At the vdW-DF-cx level, Li3BaTa4O12 (space group Im-3) (remark: doubtful: the average over energy may be far from the value at the Fermi level itself, and can even change the other way) shows a N(E) within ~0.4 eV of EF of 0.137 states/eV per atom.
At the r2SCAN+SOC level, an orthorhombic SrIrIn₂(001) slab (space group Cmcm, no. 63) (8.0 Å thick film) shows a N(E) within ~0.2 eV of EF of 0.521 states/eV per atom.
In experiments on Cd0.25Zn0.75O (alloy, P63mc), the band gap is 2.46 eV (film, near-band-edge luminescence). At the HSE06 level, a neutral Zn vacancy (VZn) (site 1 of 6) in monoclinic ordered Cd₀.₂₅Zn₀.₇₅O (space group Pm, no. 6) (32-atom simulation cell) shows a computed largest spacing between adjacent energy levels near the Fermi level of 0.925 eV, a computed occupied-unoccupied gap of 0.420 eV, a total magnetization of the cell of 2 μB and a largest atomic spin magnetic moment of 0.551 μB.
According to PBEsol+DMFT, Ru incorporated on the Fe sublattice (RuFe) in Heusler MnFe₂Si (1 of 16 replaced) has a largest lasting magnetic moment of any d shell in the paramagnetic regime of 2.693 μB and a max. instantaneous d moment of 3.033 μB.
At the r2SCAN level, orthorhombic Ba₂CdSb₂ (space group Ibam, no. 72) shows a heat of formation of -1.08 eV/atom.
At the AM05 level, Cr incorporated on the Pd sublattice (CrPd) in B2 PdIn (1 of 16 replaced) (remark: doubtful) shows a total magnetization of the cell of 3.506 μB.
At the LDA level, a rhombohedral ruthenium(112̄0) slab (space group R3̄m, no. 166) (6.7 Å thick film) (remark: doubtful: it includes the strain energy of another functional's geometry) shows an E_surf of 3.79 J/m².
According to HSE06, a neutral Mn vacancy (VMn) in rhombohedral Ta₂Mn₃Ge (space group R3̄m, no. 166) (24-atom cell, chemical potentials of the pure elements) (remark: doubtful: it includes the strain energy of another functional's geometry) has a defect formation enthalpy ΔHf of 0.84 eV.
According to r2SCAN, a monoclinic AgHg₂InS₄(010) slab (space group Cm, no. 8) (4.1 Å thick film) has an E_surf of 0.24 J/m².
According to rMS-RPBEl, a neutral Pt vacancy (VPt) in tetragonal Pt₂CuGa (space group I4/mmm, no. 139) (32-atom cell, chemical potentials of the pure elements) (remark: doubtful: it includes the strain energy of another functional's geometry) has a defect formation enthalpy ΔHf of 1.56 eV.
According to rVV10, a sheet of SnMoSe4 (space group Cm) (1 layer) has a cleavage energy of 0.49 J/m².
According to LDA, orthorhombic ordered CoNiGe₀.₅Si₁.₅ (space group Fmm2, no. 42) has a N(E) within ~0.2 eV of EF of 0.420 states/eV per atom, an electron spin polarization in an energy window around EF of -27.31 % and a largest atomic spin magnetic moment of 0.306 μB.